Computed values

GFN1-xTB (tight binding) run on wurtzite GaAs finished: G_VRH = 27.45 GPa, Young's modulus E in the Hill approximation = 70.24 GPa, second-order elastic constant C11 = 94.35 GPa, second-order elastic constant C12 = 35.74 GPa, second-order elastic constant C13 = 25.35 GPa, second-order elastic constant C33 = 116.2 GPa; vs experiment: GaAs (F-43m): shear modulus = 47 GPa (polycrystal, 298 K), Young's modulus = 118 GPa
DFT (PBE) run on rock-salt GaN finished: G_VRH = 139.3 GPa, Young's modulus E in the Hill approximation = 340.9 GPa, second-order elastic constant C11 = 311.9 GPa, second-order elastic constant C12 = 152.5 GPa, second-order elastic constant C44 = 202.3 GPa; vs experiment: GaN (P63mc): Young's modulus = 290 GPa; GaN (hexagonal, P63mc): shear modulus = 121 GPa (Voigt average of measured single-crystal stiffnesses)
DFT (PBEsol) run on L12-ordered Au3Ag finished: G_VRH = 30.33 GPa, Young's modulus E in the Hill approximation = 85.61 GPa, second-order elastic constant C11 = 184.3 GPa, second-order elastic constant C12 = 149.0 GPa, second-order elastic constant C44 = 43.59 GPa, Poisson's ratio (Voigt–Reuss–Hill average) = 0.411
MACE-MPA-0 (machine-learned potential) run on Pb2HfTiO6 [P4/mmm, No. 123] finished: G_VRH = 86.26 GPa, Young's modulus E in the Hill approximation = 221.8 GPa, second-order elastic constant C11 = 287.1 GPa, second-order elastic constant C12 = 122.2 GPa, second-order elastic constant C13 = 108.7 GPa, second-order elastic constant C33 = 300.1 GPa
PET-OMat-S+D3(BJ) (machine-learned potential) run on K2MgFeF6 [C2/m, No. 12] finished: G_VRH = 30.12 GPa, Young's modulus E in the Hill approximation = 77.06 GPa, Poisson's ratio (Voigt–Reuss–Hill average) = 0.279, longitudinal sound velocity vl (polycrystalline) = 5.474 km s⁻¹, transverse wave speed cT in a polycrystalline solid = 3.030 km s⁻¹, Debye temperature (elastic) = 419.1 K
DFT (r2SCAN) run on GeSiO4 [F-43m, No. 216] finished: G_VRH = 43.80 GPa, Young's modulus E in the Hill approximation = 119.0 GPa, second-order elastic constant C11 = 171.0 GPa, second-order elastic constant C12 = 124.7 GPa, second-order elastic constant C44 = 67.01 GPa
DFT (PBE) run on K8SeO3 [Pm-3m, No. 221] finished: G_VRH = 6.49 GPa, Young's modulus E in the Hill approximation = 17.73 GPa, second-order elastic constant C11 = 47.85 GPa, second-order elastic constant C12 = 9.22 GPa, second-order elastic constant C44 = 2.46 GPa
SevenNet-l3i5 (machine-learned potential) run on TaWCN [Pmm2] finished: G_VRH = 143.4 GPa, Young's modulus E in the Hill approximation = 372.6 GPa, Poisson's ratio (Voigt–Reuss–Hill average) = 0.299, longitudinal sound velocity vl (polycrystalline) = 5.740 km s⁻¹, transverse wave speed cT in a polycrystalline solid = 3.075 km s⁻¹, Debye temperature (elastic) = 464.1 K
SevenNet-l3i5 (machine-learned potential) run on Zn2HfGeO6 [R3, No. 146] finished: G_VRH = 82.34 GPa, Young's modulus E in the Hill approximation = 215.8 GPa, second-order elastic constant C11 = 330.9 GPa, second-order elastic constant C12 = 154.6 GPa, second-order elastic constant C13 = 125.2 GPa, second-order elastic constant C33 = 258.1 GPa
DFT (PBEsol) run on beta-Sn3N4 [P63/m] finished: G_VRH = 31.36 GPa, Young's modulus E in the Hill approximation = 86.24 GPa, second-order elastic constant C11 = 142.9 GPa, second-order elastic constant C12 = 108.9 GPa, second-order elastic constant C13 = 71.47 GPa, second-order elastic constant C33 = 257.3 GPa; vs experiment: Sn3N4 (γ, spinel, Fd-3m): shear modulus = 64 GPa (nanoindentation)
MACE-MPA-0 (machine-learned potential) run on PdIn [Pm-3m] finished: G_VRH = 23.68 GPa, Young's modulus E in the Hill approximation = 66.06 GPa, second-order elastic constant C11 = 116.9 GPa, second-order elastic constant C12 = 98.40 GPa, second-order elastic constant C44 = 43.61 GPa, Poisson's ratio (Voigt–Reuss–Hill average) = 0.395
SevenNet-0 (machine-learned potential) run on In2SiF6 [Fm-3m, No. 225] finished: G_VRH = 2.56 GPa, Young's modulus E in the Hill approximation = 7.38 GPa, second-order elastic constant C11 = 26.60 GPa, second-order elastic constant C12 = 17.59 GPa, second-order elastic constant C44 = 1.72 GPa, Poisson's ratio (Voigt–Reuss–Hill average) = 0.440
MACE-MPA-0 (machine-learned potential) run on CuPt-ordered InGaSb2 finished: G_VRH = 20.96 GPa, Young's modulus E in the Hill approximation = 54.37 GPa, second-order elastic constant C11 = 78.11 GPa, second-order elastic constant C12 = 30.05 GPa, second-order elastic constant C13 = 24.81 GPa, second-order elastic constant C33 = 86.10 GPa
SevenNet-0 (machine-learned potential) run on TiZr4N5 [Immm, No. 71] finished: G_VRH = 104.0 GPa, Young's modulus E in the Hill approximation = 276.1 GPa, Poisson's ratio (Voigt–Reuss–Hill average) = 0.327, longitudinal sound velocity vl (polycrystalline) = 7.729 km s⁻¹, transverse wave speed cT in a polycrystalline solid = 3.917 km s⁻¹, Debye temperature (elastic) = 573.7 K
PET-OMat-S (machine-learned potential) run on Pt3CoSiGe3 [Pm, No. 6] finished: G_VRH = 58.62 GPa, Young's modulus E in the Hill approximation = 155.8 GPa
GFN1-xTB (tight binding) run on zinc-blende SnGe finished: G_VRH = 22.60 GPa, Young's modulus E in the Hill approximation = 60.76 GPa, second-order elastic constant C11 = 86.24 GPa, second-order elastic constant C12 = 54.31 GPa, second-order elastic constant C44 = 28.53 GPa
PW91 run on InN (remark: doubtful) finished: G_VRH = 50.18 GPa, Young's modulus E in the Hill approximation = 131.4 GPa, second-order elastic constant C11 = 186.8 GPa, second-order elastic constant C12 = 86.72 GPa, second-order elastic constant C13 = 73.62 GPa, second-order elastic constant C33 = 193.2 GPa; vs experiment: C12 = 104 GPa (298 K); InN (P63mc): C11 = 225 GPa (film, grazing-incidence inelastic x-ray scattering), C13 = 108 GPa (film, grazing-incidence inelastic x-ray scattering), C33 = 265 GPa (film, grazing-incidence inelastic x-ray scattering)
CHGNet 0.3.0 (machine-learned potential) run on Cu finished: G_VRH = 31.10 GPa, Young's modulus E in the Hill approximation = 87.97 GPa, second-order elastic constant C11 = 188.8 GPa, second-order elastic constant C12 = 161.9 GPa, second-order elastic constant C44 = 53.96 GPa, Poisson's ratio (Voigt–Reuss–Hill average) = 0.414; vs experiment: shear modulus = 44 GPa (approximate value), Young's modulus = 130 GPa (soft), C11 = 176.2 GPa (single crystal, extrapolated to 0 K), C12 = 123.9 GPa (single crystal, 293 K, adiabatic), C44 = 74.64 GPa (fcc, 300 K, electromagnetic acoustic resonance), Poisson's ratio = 0.34 (polycrystal, 295 K)
DFT (PBEsol) run on LuBiAl2O6 [Fm-3m, No. 225] finished: G_VRH = 136.3 GPa, Young's modulus E in the Hill approximation = 337.1 GPa, second-order elastic constant C11 = 377.9 GPa, second-order elastic constant C12 = 130.6 GPa, second-order elastic constant C44 = 145.6 GPa
rev-vdW-DF2 run on rock-salt SnSe finished: G_VRH = 30.63 GPa, Young's modulus E in the Hill approximation = 76.75 GPa, Poisson's ratio (Voigt–Reuss–Hill average) = 0.253, longitudinal sound velocity vl (polycrystalline) = 3.925 km s⁻¹, transverse wave speed cT in a polycrystalline solid = 2.257 km s⁻¹, Debye temperature (elastic) = 247.9 K; vs experiment: SnSe (Pnma): transverse speed of sound = 1250 m/s (ultrasonic pulse echo); SnSe (orthorhombic distorted rock salt, Pnma): Debye temperature = 188 K (300 K); SnSe (α, Pnma): shear modulus = 16 GPa, Young's modulus = 39 GPa, Poisson's ratio = 0.22, longitudinal speed of sound = 2717 m/s
MACE-MPA-0 (machine-learned potential) run on CoNiSi2P2 [R3m, No. 160] finished: G_VRH = 22.37 GPa, Young's modulus E in the Hill approximation = 64.15 GPa, second-order elastic constant C11 = 192.7 GPa, second-order elastic constant C12 = 144.0 GPa, second-order elastic constant C13 = 146.4 GPa, second-order elastic constant C33 = 187.8 GPa
GFN1-xTB (tight binding) run on hcp Pd [P63/mmc], started as hcp finished: G_VRH = 13.89 GPa, Young's modulus E in the Hill approximation = 40.43 GPa, structural energy difference ΔE relative to the fcc phase = 19.72 meV/atom; vs experiment: Pd (Fm-3m): shear modulus = 48.1 GPa (293 K), Young's modulus = 123 GPa (polycrystal, 293 K)
DFT (PBE) run on Ge3C5 [P-43m, No. 215] finished: G_VRH = 175.8 GPa, Young's modulus E in the Hill approximation = 407.1 GPa, second-order elastic constant C11 = 381.7 GPa, second-order elastic constant C12 = 106.5 GPa, second-order elastic constant C44 = 207.1 GPa
SevenNet-0 (machine-learned potential) run on chalcopyrite MgSiP2 [I-42d] finished: G_VRH = 25.44 GPa, Young's modulus E in the Hill approximation = 68.10 GPa, second-order elastic constant C11 = 105.9 GPa, second-order elastic constant C12 = 61.55 GPa, second-order elastic constant C13 = 57.55 GPa, second-order elastic constant C33 = 78.33 GPa